DFT results

| Formula | Symmetry | Case | experiment | Functional | Remark | Result |
|---|---|---|---|---|---|---|
| AlGeTe | R-3m, no. 166 | Vac_Al^0 center, Al-rich | - | r2SCAN+rVV10 | - | formation energy E_f 1.85 eV |
| marcasite-type ruthenium dinitride | - | - | - | r2SCAN | - | elongation of the equilibrium morphology 1.18; flatness of the equilibrium crystal habit 1.02; surface area fraction of the dominant form on the equilibrium crystal shape 48 %; Wulff-averaged surface energy 1.32 J m⁻²; formation energy of a 5 nm nanoparticle 0.359 eV per atom; Wadell sphericity of the Wulff polyhedron 0.89 |
| ZnPt6Sb | Fm-3m, no. 225 | - | - | r2SCAN | - | G 60 GPa; modulus of elasticity in tension 165 GPa |
| (010)-oriented ZnAu2Mg3 surface | Cmmm, no. 65 | - | - | r2SCAN | - | E_surf 0.88 J m⁻² |
| MoAl2O6 | P42/mnm, no. 136 | - | - | PBE0 | - | calculated minimum direct energy gap 3.11 eV; crystal density 4.77 g/cm³; decomposition energy ΔEd (compound minus competing phases) 106 meV per atom |
| kotoite-type manganese orthoborate | - | - | - | r2SCAN+U | - | calculated minimum direct energy gap 3.24 eV |
| Pb7GeO16 | Immm, no. 71 | - | - | HSE06 | - | calculated band-gap energy 0.18 eV |
| (041)-oriented Ni2Y5Te2 surface | Cmcm, no. 63 | no spin | - | r2SCAN | - | E_surf 0.84 J m⁻² |
| rutile GeO2 | P42/mnm | - | - | HSE06 with spin-orbit coupling where it matters, at 300 K | - | electron density-of-states effective mass (HSE06) 0.28 m_0 |
| InY20Si11 | Amm2, no. 38 | - | - | r2SCAN | - | crystal density 4.54 g/cm³; decomposition energy ΔEd (compound minus competing phases) 9 meV per atom; energy of cohesion 5.01 eV per atom; electronic DOS g(EF) 0.51 per eV per atom |
| rhombohedral YOF | R-3m | - | formation enthalpy = -1235 kJ/mol (powder, 298 K, oxide melt drop solution calorimetry) | r2SCAN | - | E_form -4.21 eV per atom |
| Co2Ga3 | P-3m1 | (11-20) surface | - | r2SCAN | - | electron work function 4.53 eV |
| BaTaO3 | Pm-3m | (310) surface | - | r2SCAN | - | E_surf 1.25 J m⁻² |
| TiSc2N3 | P-3m1, no. 164 | - | - | r2SCAN+rVV10 | - | incompressibility 244 GPa |
| Sb3AsS6 | Pmc21, no. 26 | Si_As center | - | a hydrogen-like model (on r2SCAN+rVV10's band mass) | a hydrogen-like estimate | depth of the donor charge transition level from the CBM 0.00 eV; energy separation between the deepest defect level and the nearest band edge 0.00 eV |
| PbCdSbAs | Cc, no. 9 | - | - | r2SCAN+rVV10 | - | incompressibility 45 GPa |
| Ag16Mg7PoO32 | I-4 | - | - | PBEsol | - | crystal density 6.74 g/cm³; decomposition energy ΔEd (compound minus competing phases) 63 meV per atom; electronic DOS g(EF) 0.20 per eV per atom |
| GaInAg2O4 | P-3m1, no. 164 | - | - | DD-r2SCANH with spin-orbit coupling | - | energy by which the lowest direct gap exceeds the band gap with the DD-r2SCANH functional 0.98 eV |
| GaIrLa2 | P21/m, no. 11 | - | - | r2SCAN+rVV10 | - | E_form -0.72 eV per atom |
| Pa2MgO6 | Immm, no. 71 | - | - | r2SCAN | - | average volume per atom 12.3 Å^3/atom |
| (110)-oriented B2 GaCo surface | - | slab: large | - | RPBE | - | carbon adsorption energy calculated with the RPBE functional 2.56 eV; oxygen adsorption energy calculated with the RPBE functional 0.31 eV; RPBE adsorption energy difference E_ads(C) − E_ads(O) 2.256 eV |
| Sn2CdMgAs4 | I-4, no. 82 | In_Sn center | - | a hydrogen-like model (on r2SCAN+rVV10's band mass) | a hydrogen-like estimate | energy separation between the deepest defect level and the nearest band edge 0.02 eV; indium acceptor depth relative to the valence band edge 0.02 eV |
| Al2GeTe | P-3m1 | - | - | r2SCAN+rVV10 | - | net magnetization 0.00 μB/atom |
| (100)-oriented NbHfN2 surface | P4/mmm, no. 123 | - | - | r2SCAN+rVV10 | - | electron work function 3.31 eV |